{"formula": "ilmenite-type NiTiO3", "case": "-0.5% uniaxial strain along [0001]", "xc": "PBEsol+U", "remark": "not the ground state", "magnetic moment per atom [μB/atom]": 0.4, "experiment": "unstrained NiTiO3 (R-3): saturation moment per atom = 0.446 μB (in a saturating field, 1.5 K, pulsed-field magnetisation)"}
{"formula": "V3Co4Zn", "sg": "No. 166", "case": "on the lattice of Ti3Co4Zn", "xc": "DFT-PBEsol", "magnetic moment per atom [μB/atom]": 0.6}
{"formula": "FeGeO3", "sg": "No. 51", "xc": "rVV10", "magnetic moment per atom [μB/atom]": 0.8}
{"formula": "RhAu", "sg": "No. 141", "case": "on the lattice of RhPt", "xc": "DFT-r2SCAN", "magnetic moment per atom [μB/atom]": 0.5}
{"formula": "θ-MnN", "sg": "No. 139", "case": "+2.4% biaxial strain in the (001) plane, other dimensions held", "xc": "WC", "magnetic moment per atom [μB/atom]": 0.0}
{"formula": "Mn2OSe", "sg": "No. 122", "xc": "DFT-PBEsol", "remark": "not the ground state", "magnetic moment per atom [μB/atom]": 2.4}
{"formula": "Er2Ni2Al", "sg": "Immm", "xc": "DFT-PBEsol", "magnetic moment per atom [μB/atom]": 1.0}
{"formula": "ZnMnF6", "sg": "No. 148", "case": "on the lattice of ZnIrF6", "xc": "WC", "magnetic moment per atom [μB/atom]": 0.4, "experiment": "unstrained ZnMnF6 (LiSbF6 type, R-3): saturation moment per atom = 0.359 μB (4.2 K, magnetization vs 1/H)"}
{"formula": "TaTiCN", "sg": "P-6m2", "xc": "PBEsol+SOC", "magnetic moment per atom [μB/atom]": 0.1}
{"formula": "FeGe2", "sg": "No. 140", "case": "-2.4% uniaxial strain along [001]", "xc": "DFT-HSE06", "magnetic moment per atom [μB/atom]": 0.7}
{"formula": "MnFe2Ni", "sg": "No. 139", "case": "+2% biaxial strain in the (001) plane", "xc": "DFT (LDA)", "remark": "doubtful", "magnetic moment per atom [μB/atom]": 0.5}
{"formula": "VZn3", "sg": "Fm-3m", "xc": "DFT-PBEsol", "magnetic moment per atom [μB/atom]": 0.5}
{"formula": "BaMo2O4", "sg": "No. 74", "xc": "DFT-PBEsol", "magnetic moment per atom [μB/atom]": 0.0}
{"formula": "FeVO4", "sg": "No. 22", "case": "on the lattice of FeNbO4", "xc": "r2SCAN+rVV10", "magnetic moment per atom [μB/atom]": 0.0}
{"formula": "Sc6Co3InGa2", "sg": "No. 65", "xc": "DFT-PBEsol", "magnetic moment per atom [μB/atom]": 0.2}
{"formula": "Ti6CoCuRh4", "sg": "No. 139", "xc": "DFT-HSE06", "remark": "doubtful", "magnetic moment per atom [μB/atom]": 0.2}
{"formula": "Eu2Au4ZnGaIn2", "sg": "C222", "xc": "PBEsol+SOC", "magnetic moment per atom [μB/atom]": 1.4}
{"formula": "VCrPt4", "sg": "No. 47", "xc": "DFT-r2SCAN", "remark": "doubtful", "magnetic moment per atom [μB/atom]": 0.2}
{"formula": "CoAl2Cu", "sg": "P4/mmm", "xc": "DFT-PBEsol", "magnetic moment per atom [μB/atom]": 0.1}
{"formula": "CrTaAs2", "sg": "No. 164", "xc": "DFT-PBEsol", "magnetic moment per atom [μB/atom]": 0.0}
{"formula": "ZrVAs2", "sg": "No. 186", "xc": "r2SCAN+D3(BJ)", "remark": "not the ground state", "magnetic moment per atom [μB/atom]": 0.6}
{"formula": "CuPbF6", "sg": "No. 148", "xc": "DFT (LDA)", "magnetic moment per atom [μB/atom]": 0.1}
{"formula": "HfVSi2O7", "sg": "C2", "case": "at 4.5 GPa", "xc": "BEEF-vdW", "magnetic moment per atom [μB/atom]": 0.3}
{"formula": "Bi2CuO4", "sg": "P4/ncc", "xc": "DFT-r2SCAN", "remark": "not the ground state", "magnetic moment per atom [μB/atom]": 0.1}
{"formula": "CoPt5Cu6", "sg": "No. 189", "xc": "DFT-PBEsol", "magnetic moment per atom [μB/atom]": 0.1}
{"formula": "CrFeCoPb", "sg": "No. 216", "xc": "DFT-HSE06", "magnetic moment per atom [μB/atom]": 2.3}
{"formula": "ordered MoS0.5Se1.5", "sg": "No. 12", "case": "on the lattice of Zr2SSe3", "xc": "rVV10", "magnetic moment per atom [μB/atom]": 0.4}
{"formula": "Hf2CrN3", "sg": "Immm", "case": "-0.75% biaxial strain in the (001) plane", "xc": "AM05", "magnetic moment per atom [μB/atom]": 0.4}
{"formula": "PtMn", "sg": "Pm-3m", "xc": "DFT-PBEsol", "remark": "not the ground state", "magnetic moment per atom [μB/atom]": 2.2}
{"formula": "MnPbO3", "sg": "R-3", "xc": "vdW-DF2", "magnetic moment per atom [μB/atom]": 0.0}
{"formula": "Sc6TaVO2", "sg": "No. 225", "xc": "DFT-PBEsol", "magnetic moment per atom [μB/atom]": 0.2}
{"formula": "IrRh5Co4", "sg": "No. 65", "xc": "DFT-PBEsol", "remark": "not the ground state", "magnetic moment per atom [μB/atom]": 0.6}